First-principles data

compound  symmetry  system  method  result  measured
SrIn₂P₂  No. 166  -  PET-OMat-S+D3(BJ) (machine-learned potential)  volume 25.9 Å³ per atom  SrIn2P2 (P63/mmc): volume = 25.86 Å³/atom (90 K, diffraction)
Sr₂CdAsSb  No. 36  +1.5% equibiaxial strain in (010), other strain components zero  PET-OMat-S (machine-learned potential)  lowest ω_opt(Γ) (< 0 if imaginary) 48.66 1/cm  -
InAlS₃  No. 161  -4.5% strain along [0001], no Poisson relaxation  PBEsol  computed minimum direct band gap 2.105 eV  -
ordered Ba₀.₅Sr₀.₅  No. 65  -  SG4  volume 56.0 Å³ per atom  -
Al3P2Sb  P-4m2  -  WC  computed VBM–CBM gap 0.55 eV  -
MgSn₈  No. 139  -  PET-OMat-S (machine-learned potential)  lowest ω_opt(Γ) (< 0 if imaginary) -27.72 1/cm  -
K₂Mg₂AsP  No. 11  superlattice with 2/2 periodicity  PET-OMAD-S (machine-learned potential)  B0 29 GPa  -
CsSnF2Br  Cm  -  PBEsol  lowest ω_opt(Γ) (< 0 if imaginary) 46.05 1/cm; ⟨ε∞⟩ 3.283; orientationally averaged refractive index in the long-wavelength limit 1.812  -